Computed values

MnGeF6 (P-1)
functional: HSEsol
calculated energy gap: 5.08 eV

lithium lanthanum niobium oxide (LiLa2NbO6) (P2_1/c)
functional: DSH
calculated energy gap: 6.30 eV

lead lanthanum nitride (PbLaN) (P4/nmm)
functional: HSE06
calculated energy gap: 0.00 eV

intermetallic Ba3Zn2Sn2Pb2 (Cm)
functional: PBEsol
calculated energy gap: 0.00 eV

C2N2O6S2 (C2/c), at 3 GPa
functional: HSE06+D3(BJ)
calculated energy gap: 5.31 eV

intermetallic Li3Tl (Fm-3m)
functional: GW (G0W0@PBEsol)
calculated energy gap: 0.00 eV

Hg7S6Te (R-3m)
functional: HSE06
calculated energy gap: 0.00 eV

Pd8AgAu (P2/m), on the lattice of Cu8AgAu
functional: PBEsol
calculated energy gap: 0.00 eV

lutetium selenide (Lu6Se5) (C2/m), on the lattice of Sc6Se5
functional: r2SCAN
calculated energy gap: 0.00 eV

ordered Ga0.5Al0.5P0.5As0.5 (P3m1), -1.5% biaxial strain in the (0001) plane
functional: HSE06
calculated energy gap: 1.81 eV

intermetallic Co3PdNi4 (Cm)
functional: optPBE-vdW
calculated energy gap: 0.00 eV

ordered CdS0.25Se0.5Te0.25 (Amm2), at 4 GPa
functional: GW (G0W0@r²SCAN)
calculated energy gap: 1.22 eV

orthorhombic AgCNS, -2% uniaxial strain along [001]
functional: evGW0@r²SCAN
calculated energy gap: 4.06 eV
observed: AgCNS (C2/c): band gap 3.4 eV (powder, nanostructure, diffuse reflectance)

Ge4SeS3 (P1)
functional: r²SCAN+rVV10
calculated energy gap: 0.55 eV

lutetium aluminum oxide (Lu3AlO6) (R3), at 9 GPa
functional: PBE0@PBE
calculated energy gap: 7.33 eV

intermetallic LiBi (Pm-3m)
functional: PBEsol
calculated energy gap: 0.00 eV
observed: LiBi (P4/mmm): band gap 0 eV (a metal, no gap)

cobalt aluminum boride (Co3Al2B2) (Cmmm)
functional: HSE06
calculated energy gap: 0.00 eV

ordered Si0.5Ge0.5 (P-6m2), +1.5% biaxial strain in the (10-10) plane, other dimensions held
functional: evGW0@r²SCAN
calculated energy gap: 0.89 eV
observed: Si0.5Ge0.5 (alloy, amorphous): optical gap 1.43 eV (film, hydrogenated a-Si,Ge:H, about 50 at.% Ge, magnetron sputtered, Tauc plot)

MnBi2FeO6 (R-3)
functional: LDA
calculated energy gap: 0.00 eV

cesium sodium manganese hydride (Cs2NaMnH6) (P-3m1), -3% biaxial strain in the (0001) plane
functional: AM05
calculated energy gap: 0.00 eV

Y4P3Bi (Pm-3m), at 0.5 GPa
functional: r2SCAN
calculated energy gap: 0.00 eV

C2H6Hg (P2_1/c)
functional: HSE06+D3
calculated energy gap: 5.34 eV

ordered Cd0.4Hg0.6S0.4Se0.6 (Cm), -1.2% biaxial strain in the (100) plane
functional: HSE06
calculated energy gap: 0.63 eV

W3TaS5Se3 (Cm), -2% biaxial strain in the (100) plane
functional: rev-vdW-DF2
calculated energy gap: 0.00 eV

C4O6 (P21/c)
functional: r²SCAN+D3(BJ)
calculated energy gap: 3.88 eV

Ni3PdTi2HfP4 (Pm), on the lattice of HfTi2PdNi3As4
functional: HSE06
calculated energy gap: 0.00 eV

ordered LuW0.5Mo0.5 (P4mm), -2% biaxial strain in the (100) plane
functional: optPBE-vdW
calculated energy gap: 0.00 eV

intermetallic CaGa (Pnma)
functional: PBEsol
calculated energy gap: 0.00 eV

rubidium calcium mercury fluoride (Rb2CaHgF6) (Fm-3m)
functional: GW (G0W0@HSE06)
calculated energy gap: 7.39 eV

alpha-N (Pa-3)
functional: rVV10
calculated energy gap: 7.13 eV
observed: N2 (Pa-3): optical gap 8.5 eV (film, 6 K, VUV absorption)

intermetallic Nb2CoAl3 (Cmmm)
functional: LDA
calculated energy gap: 0.00 eV

TiZnMg2 (P4/mmm)
functional: HSE03
calculated energy gap: 0.00 eV